According to r²SCAN+rVV10, trigonal F$_{6}$InScSn (P3, #143) (remark: doubtful) has a volume of 16.6 Å³/atom.
At the r²SCAN+rVV10 level, the (111) facet of cubic Ga$_{2}$NSc$_{6}$ (Fm$\bar{3}$m, #225) (10.0-Å-thick slab) (remark: doubtful: the smearing may have much effect on the result) shows a work function φ of 3.88 eV.
According to DFT-LDA, orthorhombic CrHfSi (Pnma, #62) has a N(E) within ~0.4 eV of E$_{F}$ of 0.730 states/eV per atom.
At the HISS level, the (110) facet of monoclinic GeO$_{4}$Ti (C2/m, #12) (3.5-Å-thick slab) (remark: doubtful: it includes the strain energy of another functional's geometry) shows a specific surface energy of 0.62 J/m².
At the DFT-LDA level, $\mathrm{Cd_{Al}}$ (6-fold site) in rhombohedral Al$_{7}$CaCu$_{2}$Y$_{2}$ (R$\bar{3}$m, #166) (1/28 substitution) (remark: doubtful: it includes the strain energy of another functional's geometry) shows a substitution energy E$_{sub}$ of 0.48 eV.
According to MS2, $\mathrm{I_{Se}}$ (next to 6 Ge) in monoclinic Ge$_{5}$Se$_{2}$Sn$_{2}$Te$_{5}$ (Cm, #8) (1/6 substitution) (remark: doubtful: it includes the strain energy of another functional's geometry) has a substitution energy E$_{sub}$ of 0.85 eV.
According to GGA-PBEsol, monoclinic Cd$_{2}$NbO$_{7}$Ta (Cm, #8) has a threshold energy for strong absorption (10 per micrometer) of 3.745 eV, a reflectance R at λ = 589 nm of 12.93 %, an index of refraction at 589 nm of 2.123, an extinction coefficient κ (λ = 589 nm) of 0.000, an index of refraction at 193 nm of 2.195 and an extinction coefficient κ (λ = 193 nm) of 0.866.
According to HSE, tetragonal HfMo$_{4}$Ta$_{5}$ (P4/mmm, #123) (remark: doubtful: it includes the strain energy of another functional's geometry) has an E$_{form}$ of -0.13 eV/atom.
At the MACE-MPA-0 (machine-learned potential) level, neutral $\mathrm{Va_{Te}}$ in rhombohedral As$_{3}$Sc$_{8}$SeTe$_{3}$ (R$\bar{3}$m, #166) (supercell size: 30 atoms, reference: pure elements) shows an energy of formation of 3.37 eV.
According to PBEsol+DMFT, monoclinic MoS$_{6}$SrW (C2, #5) has a largest lasting magnetic moment of any d shell in the paramagnetic regime of 0.064 Bohr magnetons and a largest unscreened (instantaneous) d-shell local moment of 1.711 Bohr magnetons.
At the r²SCAN level, a neutral F vacancy (site 1 of 4) in BaBr2F8 (I-4) (44-atom cell) shows a total spin magnetic moment of the cell of 1 Bohr magnetons and a maximum local spin moment of 0.326 Bohr magnetons.
According to SevenNet-l3i5 (machine-learned potential), Y6GaSn2 (P-62m) has a softest optical mode frequency at q = 0 (negative if unstable) of 63.29 cm^-1.
According to DFT-LDA, neutral $\mathrm{Sc_{Mg}}$ in cubic Cu$_{4}$MgSc (F$\bar{4}$3m, #216) (supercell size: 48 atoms, reference: pure elements) (remark: doubtful: it includes the strain energy of another functional's geometry) has an energy of formation of 0.22 eV.
At the HSE03 level, a (001) film of Au$_{2}$Ba$_{3}$Ge$_{4}$ (with a thickness of about 9 Å, orientation given in the ordered crystal's own axes) shows a computed E$_{gap}$ of 0.00 eV.
According to GGA-PBEsol, $\mathrm{N_{O}}$ in rhombohedral KO$_{2}$Rh (R$\bar{3}$m, #166) (with 12.5% nitrogen) has a total spin magnetic moment of the cell of 1 Bohr magnetons and a maximum local spin moment of 0.258 Bohr magnetons.
According to GGA-PBEsol, the (110) surface of MoRuAl (I4mm) (10.4 Å film) has a work function φ of 4.67 eV.
According to WC, the (100) facet of monoclinic LaN$_{3}$NbZr (P2$_{1}$/m, #11) (11.2-Å-thick slab) (remark: doubtful: it includes the strain energy of another functional's geometry) has a specific surface energy of 2.33 J/m².
According to r²SCAN, the (101) facet of tetragonal CoPdZr$_{4}$ (P4/mcc, #124) (8.2-Å-thick slab) has a computed E$_{gap}$ of 0.00 eV.
According to GGA-PBEsol, neutral $\mathrm{Va_{Hf}}$ in rhombohedral HfN$_{5}$V$_{2}$Zr$_{2}$ (R$\bar{3}$m, #166) (simulation box of 40 atoms) has a N(E) within ~0.4 eV of E$_{F}$ of 0.391 states/eV per atom, a total spin magnetic moment of the cell of 0.001 Bohr magnetons and a maximum local spin moment of 0.001 Bohr magnetons.
According to MS1, tetragonal As$_{2}$Cu$_{4}$Sr (P4$_{2}$/mnm, #136) has a N(E) within ~0.4 eV of E$_{F}$ of 0.246 states/eV per atom.
At the PET-OMAD-S (machine-learned potential) level, the (001) surface of B-Ta2O5 (C2/c) (5.4 Å film) shows a specific surface energy of 1.64 J/m².
At the HSEsol level, the (100) facet of tetragonal CaCo$_{2}$Si$_{2}$ (I4/mmm, #139) (7.7-Å-thick slab) (remark: doubtful: it includes the strain energy of another functional's geometry) shows a specific surface energy of 2.20 J/m².
According to vdW-DF3-opt2, scheelite GeO$_{4}$Zr has a volume of 10.6 Å³/atom. As measured, GeO4Zr (I41/a) has a volume of 10.41 Å³/atom (diffraction).
At the HSE level, neutral $\mathrm{Va_{Nb}}$ in hexagonal NbRh$_{6}$Zr (P6$_{3}$/mmc, #194) (supercell size: 48 atoms, reference: pure elements) (remark: doubtful: it includes the strain energy of another functional's geometry) shows an energy of formation of 6.13 eV.